DFT-PBE run on ZrSe3 in P21/m finished: high-frequency dielectric constant ε∞ = 9.38
B3LYP run on ilmenite (iron(II) titanate) (remark: in the listed cell's axes, as a mean over any domains of the calculated P-1 structure) finished: second-order elastic constant C11 = 302 GPa, second-order elastic constant C12 = 147 GPa, second-order elastic constant C13 = 105 GPa, second-order elastic constant C33 = 240 GPa, second-order elastic constant C44 = 49.6 GPa, second-order elastic constant C66 = 77.1 GPa
HSE06+D3 run on monoclinic HfO2 in P21/c finished: calculated smallest direct gap = 5.83 eV [observed: smallest direct gap = 5.61 eV (monoclinic, powder, 300 K, diffuse reflectance)]
DFT-PBEsol run on rhombohedral Sb2Te3 in R-3m finished: isotropic modulus of rigidity = 24.5 GPa, Young's modulus (isotropic average) = 60.3 GPa, ν (polycrystalline) = 0.231, second-order elastic constant C11 = 80.3 GPa, second-order elastic constant C12 = 19.5 GPa, second-order elastic constant C13 = 25.1 GPa [observed: shear modulus = 18 GPa (polycrystal, 300 K, resonant ultrasound), Young's modulus = 45 GPa (polycrystal, 300 K, resonant ultrasound)]
r2SCAN0 run on tetragonal cerium dicarbide finished: volume per atom = 16 Å³/atom [observed: volume = 16.21 Å³/atom (diffraction)]
PET-MAD (a learned potential that was trained on r2SCAN), at its own relaxed structure and not DFT's run on tetragonal TlSe in I4/mcm finished: volume per atom = 30 Å³/atom [observed: volume = 28.02 Å³/atom (diffraction)]
revTPSS run on Sc2Al in P6_3/mmc, no. 194 finished: formation energy per atom = -0.4 eV per atom
r2SCAN+D3 run on β-ruthenium tetraphosphide in P-1, no. 2 finished: lattice parameter along the a axis = 4.709 Å, unit cell dimension b = 7.136 Å, c lattice constant = 7.511 Å, unit-cell parameter α = 111.10 deg, β = 90.37 deg, γ = 100.52 deg [observed: a = 4.713 Å (diffraction, on the paper's own axes)]